Calculated properties

PdSiTeO6 in P312 by r2SCAN -> compression modulus 162 GPa
Rh2O3(II)-type diiron trioxide by r2SCAN+U+rVV10 -> compression modulus 220 GPa; vs measured: Fe2O3 (corundum type (alpha), R-3c): bulk modulus = 225 GPa (single crystal, single-crystal XRD compression)
SrCaTiO4 in P4/nmm by r2SCAN+rVV10 -> compression modulus 151 GPa
Ni2CoS6 in P-3 by r2SCAN -> compression modulus 100 GPa
NaFeAlH6 in P312 by r2SCAN -> compression modulus 52 GPa
Ce4Os3 in C2/m by r2SCAN -> compression modulus 106 GPa
Sr4Be4Si19 in I-43m by r2SCAN -> compression modulus 79 GPa
GaV2O5 in C2/c by r2SCAN+U -> compression modulus 155 GPa
Fr2KSb in P4/nmm by r2SCAN+rVV10 -> compression modulus 14 GPa
Sc2ZrFe2Ru4Sb3 in I4/mmm by PBEsol -> compression modulus 194 GPa
MgFe10V6O24 in C2/m by r2SCAN -> compression modulus 175 GPa
LaMgSi2 in Cmcm by r2SCAN -> compression modulus 73 GPa
PaMn2GaGe in I4mm by r2SCAN -> compression modulus 89 GPa
Cd2SeI2 in I-4m2 by r2SCAN+D4 -> compression modulus 16 GPa
TaReB in Pmma by revTPSS -> compression modulus 337 GPa
dithulium trisulfide in P6_3/mcm by r2SCAN -> compression modulus 30 GPa
Co4Pd6Pt4Be in I4/mmm by r2SCAN -> compression modulus 201 GPa
Co2Rh3 in P-3m1 by r2SCAN -> compression modulus 237 GPa
TaNbIr8 in Amm2 by r2SCAN -> compression modulus 345 GPa
La4Ti2TcO12 in R-3 by r2SCAN+U -> compression modulus 163 GPa
ScF3 in Pnna by r2SCAN -> compression modulus 23 GPa; vs measured: ScF3 (Pm-3m): bulk modulus = 60 GPa (powder, high-pressure diffraction in silicone oil)
MnSbO(BO3) in Pnma by r2SCAN+U -> compression modulus 63 GPa
Zr3CoC in Cmcm by r2SCAN -> compression modulus 141 GPa
MnFePt2 in P4/mmm by r2SCAN -> compression modulus 194 GPa